DFT results

CsInTe (Cmcm) by DFT-r2SCAN => ΔHf -0.84 eV per atom
ScCu2O4 (I41/a) by DFT-PBEsol => ΔHf -1.68 eV per atom
SrBiSeS (R3m) by PET-OMat-S (machine-learned potential) => ΔHf -0.99 eV per atom
Ca3HfMn2O9 (P-3m1) by rSCAN (remark: doubtful: it includes the strain energy of another functional's geometry) => ΔHf -2.95 eV per atom
Al2B2P3Sb (P3m1) by PET-OMAD-S (machine-learned potential) => ΔHf -0.07 eV per atom
Co3GeTe2 (P63/mmc) by r²SCAN+rVV10 => ΔHf -0.06 eV per atom
Cu3In2Sn (Amm2) by DFT-r2SCAN => ΔHf 0.16 eV per atom
In2Ga2B4AsP7 (P1), P1 order with 26% unlike pairs by DFT-PBEsol (remark: doubtful: a label or description may not fit the structure that was computed) => ΔHf -0.11 eV per atom
Au2CuSn4 (R-3m) by optB88-vdW (remark: doubtful: it includes the strain energy of another functional's geometry) => ΔHf -0.09 eV per atom
Rb3NbSe3Te (Cmc21), Cm order with 40% unlike pairs by DFT-r2SCAN => ΔHf -1.25 eV per atom
UOsB4 (Cmmm) by DFT (LDA) (remark: doubtful: it includes the strain energy of another functional's geometry) => ΔHf -0.46 eV per atom
HgGaSSe (P63mc) by vdW-DF-cx (remark: doubtful: it includes the strain energy of another functional's geometry) => ΔHf -0.32 eV per atom
V3MoN2 (P3m1) by DFT-PBEsol => ΔHf -0.85 eV per atom
BaWSe3 (Pm-3m) by AM05 => ΔHf -0.73 eV per atom
Heusler FeCo2Ge (Fm-3m) by DFT-r2SCAN => ΔHf -0.24 eV per atom [experiment: formation enthalpy = -46 kJ/mol, or -0.12 eV per atom (give or take 0.022, at 298 K, by direct synthesis calorimetry)]
Zr2FeRh (P4/mmm) by DFT-PBEsol => ΔHf -0.52 eV per atom
ordered Sc2Te0.75Se0.25 (Amm2) by mBEEF (remark: doubtful: it includes the strain energy of another functional's geometry) => ΔHf -0.83 eV per atom
Ag2ZnSnS4 (I-42m) by DFT (LDA) => ΔHf -0.43 eV per atom
In3Sb2As (I-4m2) by DFT-PBEsol => ΔHf -0.10 eV per atom
CuAgSb2N4 (I-4) by MACE-MPA-0 (machine-learned potential) => ΔHf 0.59 eV per atom
Al3Ga4N4As3 (Imm2) by revTPSS (remark: doubtful: it includes the strain energy of another functional's geometry) => ΔHf -0.31 eV per atom
BaRu2GeP (I4mm) by DFT-HSE06 => ΔHf -0.84 eV per atom
Cd5Pb3S7Te (Cm) by WC (remark: doubtful: it includes the strain energy of another functional's geometry) => ΔHf -0.46 eV per atom
MgTl2HfTe4 (P4/nbm) by PET-OMAD-S (machine-learned potential) => ΔHf -0.52 eV per atom